How well do first-principles methods describe beta-LiGaO2?

Volume. Calculations give 10.92 Å³/atom with optB86b-vdW, 10.29 Å³/atom with LDA, 10.78 Å³/atom with HSE06, 10.79 Å³/atom with PBEsol, 10.95 Å³/atom with rev-vdW-DF2, 10.4 Å³/atom with HSE06+D3, 10.94 Å³/atom with vdW-DF-cx, 11.11 Å³/atom with rVV10, 10.78 Å³/atom with AFQMC on the volume (with the RPA's size correction), 10.77 Å³/atom with PBE0, 10.72 Å³/atom with r2SCAN, 11.26 Å³/atom with BEEF-vdW, 11.16 Å³/atom with PBE and 10.81 Å³/atom with PBE+D3. In the lab it is 10.75 Å³/atom (diffraction).

Lattice thermal conductivity at 300 K. Calculations give 21.79 W/(m K) with Boltzmann equation in r2SCAN, 23.12 W/(m K) with Boltzmann equation in r2SCAN+rVV10, 5.29 W/(m K) with Slack's formula on r2SCAN's elastic constants and 19.58 W/(m K) with Boltzmann equation in the hybrid HSE06. In the lab it is 17 W/(m K) (thermal conductivity, single crystal, 295 K, 3-omega).

Static dielectric constant. Calculations give 6.48 with r2SCANh, 6.66 with HSE06, 7.31 with PBE, 6.36 with HSE06+D3, 6.6 with r2SCAN, 6.975 with PBEsol, 6.3 with r2SCAN0, 7.59 with RPBE, 6.81 with B3LYP, 6.55 with r2SCAN+rVV10, 6.55 with r2SCAN+D4, 7.54 with revPBE, 6.64 with PBE0 and 6.77 with LDA. In the lab it is 8.5 (for longitudinal-wave transducer element).

Transverse speed of sound. Calculations give 3.46 km/s with r2SCAN, from the elastic constants, 3.144 km/s with SevenNet-0+D3(BJ) (machine-learned potential), 3.46 km/s with r2SCAN and 3.338 km/s with PBEsol. Experiment gives 3500 m/s, or 3.5 km/s (orthorhombic, class 2mm, piezoelectrically stiffened shear mode v4D).

Band gap. Calculations give 3.10 eV with PBEsol+U, 3.97 eV with r2SCAN, 6.14 eV with r2SCAN0, 5.33 eV with mBJ, 3.26 eV with PBEsol, 4.85 eV with r2SCANh, on the r2SCAN structure, 5.43 eV with B3LYP, on the r2SCAN structure, 3.34 eV with LDA, 3.20 eV with PW91, 3.25 eV with optB88-vdW, 6.20 eV with GW (G₀W₀@r2SCAN), 5.09 eV with HSE06, 2.96 eV with vdW-DF2 and 6.22 eV with G₀W₀@r2SCAN. In the lab it is 5.6 eV (orthorhombic).

Density. Calculations give 4.21 g/cm³ with r2SCAN+U, 4.4 g/cm³ with LDA, 4.21 g/cm³ with r2SCAN, 4.182 g/cm³ with PBEsol, 4.04 g/cm³ with PBE, 4.25 g/cm³ with r2SCAN+rVV10, 4.18 g/cm³ with HSE06 and 4.24 g/cm³ with r2SCANh. In the lab it is 4.175 g/cm³ (orthorhombic).